Computed values

| Crystal | Space group | Case | Functional | Remark | Result | lab value |
|---|---|---|---|---|---|---|
| MgZnSiGeO6 | R3 | -1.5% biaxial strain in the (0001) plane | r2SCAN | - | theoretical minimum direct energy gap 4.352 eV | - |
| GeSi3 | P3m1 | +3% biaxial strain in the (0001) plane | GFN1-xTB (tight binding) | without LO-TO splitting | highest phonon wavenumber at q = 0 (without LO–TO splitting) 392 cm⁻¹ | Si0.75Ge0.25 (diamond-type random alloy, Fd-3m): highest zone-centre phonon 502 cm⁻¹ (film, 300 K, Raman scattering) |
| Cd2SeSO8 | Pm, #6 | biaxial ε_∥ = +2%, (001) plane | PBE | - | a 5.092 angstrom; lattice constant b 6.743 angstrom; unit cell dimension c 4.922 angstrom; crystallographic density D_x 4.561 g cm⁻³; nearest-neighbor distance averaged over all atoms 1.706 angstrom; minimum distance from O to its nearest neighbors 1.476 angstrom | - |
| Si2CGe | Cm, #8 | -1.2% uniaxial deformation along [100] | PBE+D3(BJ) | - | mean density of states in a window of roughly ±0.4 eV centred on E_F 0.149 states/eV per atom | - |
| Sb2SeTe2 | - | sheet, -3% biaxial strain in its plane | r2SCAN | - | theoretical band gap 1.0 eV | - |
| HfNbTi2O8 | Pmmm, #47 | - | r2SCAN | - | V/N 11 A^3/atom | - |
| CuSiO3 | R32 | - | MACE-MPA-0 (machine-learned potential) | - | V/N 9 A^3/atom | CuSiO3 (R-3): volume 15.50 Å³/atom (diffraction) |
| CdZnSn2O6 | R3, #146 | ordering with R3 symmetry, 54% of pairs unlike | PBEsol | - | formation energy from the elements -1.5 eV atom⁻¹ | - |
| Mg2SSe | R-3m, #166 | biaxial ε_∥ = +2.4%, (11-20) plane | PBEsol+D3(BJ) | - | theoretical band gap 1.7 eV | - |
| zinc-blende SiGe | F-43m | - | GFN1-xTB (tight binding) | - | shear modulus (VRH average) 39.31 GPa; Hill-averaged Young's modulus 100.7 GPa; C11 114.7 GPa; C12 57.27 GPa; C44 48.52 GPa | - |
| GaAs | - | shear strain of +4.5% between the [110] and [001] directions | bond-order (force field) | - | lowest ω_opt(Γ) (< 0 if imaginary) 304.3 cm⁻¹ | - |
| VPtNi | C2/c | +2.4% biaxial strain in the (001) plane, other dimensions held | SevenNet-0 (machine-learned potential) | - | total energy per atom referenced to zero strain 20.52 meV atom⁻¹; mean biaxial stress (tension positive) 9.867 GPa | - |
| CdZnSeTe | Pm | - | PBEsol+D3 | - | effective mass of electrons 0.07 m_e | - |
| Sn2SSe3 | P-3m1, #164 | biaxial ε_∥ = +1.5%, (0001) plane | PBE0@PBE | - | theoretical minimum direct energy gap 1.864 eV | - |
| Y2In3BP6 | Cm, #8 | - | PET-OMat-S (machine-learned potential) | - | formation energy from the elements -0.4 eV atom⁻¹ | - |
| W3MoSe4Te4 | Pm, #6 | uniaxial [100] strain of +2.4%, laterally clamped | rev-vdW-DF2 | - | harmonic mean of the directional hole effective masses 1.230 m_e; total energy per atom referenced to zero strain 5.799 meV atom⁻¹; uniaxial stress (tension positive) 3.336 GPa | - |
| Li4NCl | R-3m | -1% biaxial strain in the (0001) plane | PBEsol | - | total energy per atom referenced to zero strain 1.192 meV atom⁻¹; mean biaxial stress (tension positive) -1.221 GPa | - |
| 6H-SiC | - | P63mc before relaxation | SevenNet-0 (machine-learned potential) | - | ΔE (vs. R3m phase) -663.2 meV atom⁻¹ | - |
| Mg3ZnO4 | Pm-3m, #221 | - | MACE-MPA-0 (machine-learned potential) | - | incompressibility 157 GPa | - |
| Sb4S2TeSeI4 | Pm | - | PBE+D4 | - | harmonic mean of the directional hole effective masses 1.730 m_e | - |
| Ga2AlNP2 | Imm2, #44 | - | SevenNet-0 (machine-learned potential) | - | lowest ω_opt(Γ) (< 0 if imaginary) 93.43 cm⁻¹ | - |
| La2ScAl3O9 | Cmmm, #65 | - | LAK | doubtful: it includes the strain energy of another functional's geometry | formation energy from the elements -3.5 eV atom⁻¹ | - |
| BaBiO2Br | I4mm, #107 | uniaxial [110] strain of +2%, laterally clamped | PBEsol | - | nearest-neighbor distance averaged over all atoms 2.552 angstrom; minimum distance from Bi to its nearest neighbors 2.253 angstrom; maximum first-shell bond length around bismuth 2.253 angstrom | - |
| InGaS2 | P63mc, #186 | biaxial ε_∥ = +1.5%, (0001) plane | PBE0@PBE | - | theoretical minimum direct energy gap 2.214 eV | - |
| Ga3AsSb2 | P3m1, #156 | biaxial ε_∥ = +1%, (0001) plane | PBE+D3 | - | total energy per atom referenced to zero strain 1.785 meV atom⁻¹; mean biaxial stress (tension positive) 1.092 GPa | - |
| Cr3P | I-4 | +1.5% biaxial strain in the (001) plane | MACE-MPA-0 (machine-learned potential) | doubtful | V/N 11 A^3/atom | - |
| rutile GeO2 | P42/mnm | -0.8% uniaxial strain along [100] | WC | without LO-TO splitting | highest phonon wavenumber at q = 0 (without LO–TO splitting) 811 cm⁻¹ | unstrained GeO2 (rutile, P42/mnm): highest zone-centre phonon 870 cm⁻¹ (single crystal, B2g, Raman) |
| TaNbP2 | Imm2, #44 | ordering with Imm2 symmetry, 17% of pairs unlike | PBE | - | crystallographic density D_x 8.751 g cm⁻³; nearest-neighbor distance averaged over all atoms 2.537 angstrom; a 3.338 angstrom; lattice constant b 3.342 angstrom; unit cell dimension c 34.27 angstrom | - |
| rhodochrosite (MnCO3) | R-3c, #167 | - | PBE+U | - | theoretical minimum direct energy gap 4.165 eV | - |
| GaAlAsSb | R3m, #160 | - | PET-OMat-S (machine-learned potential) | - | lowest ω_opt(Γ) (< 0 if imaginary) 51.45 cm⁻¹ | - |
| PbSnO3 | C2/m, #12 | - | PBE | - | crystallographic density D_x 8.236 g cm⁻³; nearest-neighbor distance averaged over all atoms 2.161 angstrom; a 13.14 angstrom; lattice constant b 3.287 angstrom; unit cell dimension c 6.994 angstrom; conventional unit-cell parameter β 93.45 ° | PbSnO3 (phase not stated): density 8.1 g/cm³ |
| Y2InAlN4 | P3m1, #156 | - | GW (G₀W₀@PBE) | - | theoretical band gap 1.8 eV | - |